Calculated properties

Experiment gives AgAuF4 (I4/mcm) a volume of 15.12 Å³/atom (diffraction).
Task: estimate the GGA-PBE result for silver tetrafluoroaurate [I4/mcm, no. 140].
Answer: volume 15.9 Å3/atom